Simulation summary

With DFT-PBEsol, we obtain for TaCoNiAl5 (space group Pmm2) a lowest zone-centre optic mode frequency (negative when imaginary) of 120.3 1/cm.
Calculations on Ba2PdS (space group R-3m) with DFT-PBEsol yield a bulk modulus B_0 of 39 GPa.
With DFT (r2SCAN), we obtain for CaGeSe2 (space group Fd-3m) a hole effective mass (harmonic mean over directions) of 0.987 m₀ and a median of the energy distribution of optical transitions of 4.205 eV.
Calculations on Cr4Mg2CAs (space group P-3m1) with DFT-PBEsol yield an average volume per atom of 13.1 A^3/atom.
With r²SCAN+D3(BJ), we obtain for ZrTeFI (space group R3m) a mass density of 6.004 g/cm³, a mean nearest-neighbour (NN) spacing of 2.643 Å, a cell parameter a of 3.939 Å and an avg. NN distance at the F site (3 neighbors) of 2.278 Å.
With MS-B86bl, we obtain for Sr2Mn2CP2 (space group C2/m) (remark: doubtful: it includes the strain energy of another functional's geometry) a ΔE_f of -0.51 eV/atom.
Calculations on Hf2Zr2CrN5 (space group Immm) (magnetic ordering: ferromagnetic) with hybrid DFT (HSE06) (remark: doubtful: it includes the strain energy of another functional's geometry) yield a ΔE_f of -1.55 eV/atom.
With hybrid DFT (HSE06), we obtain for Rh4AgCu (space group Amm2) a DOS within ~0.2 eV of E_F of 0.862 states/eV per atom.
Calculations on C4H5IN2O (space group P-1) (-1.5% (010) biaxial strain) with HSE06+D3 yield a distance from O to its farthest first-shell neighbor of 1.398 Å and a (010) out-of-plane strain of 1.066 %.
In experiments on SrMnGe (P4/nmm), the ordered moment is 3.29 μB (for Mn, at a low temperature, by neutron diffraction). Calculations on SrMnGe (space group P4/nmm) with HISS yield a DOS within ~0.2 eV of E_F of 0.307 states/eV per atom, a spin polarisation of the electronic states near the Fermi level of -9.76 % and a maximum local spin moment of 4.130 μB.
When CsNiF3 (phase not stated) is measured, the saturation moment per atom is 0.12 μB (4.2 K, not the form ordering near 2.7 K). With SCAN0, we obtain for hexagonal CsNiF3 (space group P63/mmc) (spins alternating (0001) planes) a net magnetization of 0.00 μ_B/atom.
With rev-vdW-DF2, we obtain for CsLuCl2Br2 (space group R3m) (at 1.5 GPa) (remark: doubtful) an electron band mass of 1.71 m₀.
Calculations on WCu3 (space group Pmmn) (at the lattice parameters of TiCu3) with DFT (r2SCAN) yield a R at 589 nm of 53.24 %, a refractive index at 589 nm of 3.601, an extinction coefficient κ (λ = 589 nm) of 3.104, a refractive index at 193 nm of 1.304 and an extinction coefficient κ (λ = 193 nm) of 1.937.
Calculations on SnSbSe (space group Pnna) (at the lattice parameters of SnAsSe) with hybrid DFT (HSE06) yield a calculated lowest direct band-gap energy E_dir of 1.653 eV.
Calculations on PbH2S2 (space group P-3m1) with hybrid DFT (HSE06) yield a calculated lowest direct band-gap energy E_dir of 3.319 eV.
Calculations on ruthenium(VIII) oxide (RuO4) (space group C2/c) (-1% (100) biaxial strain) with GW (G₀W₀@r²SCAN) yield a calculated bandgap of 4.76 eV.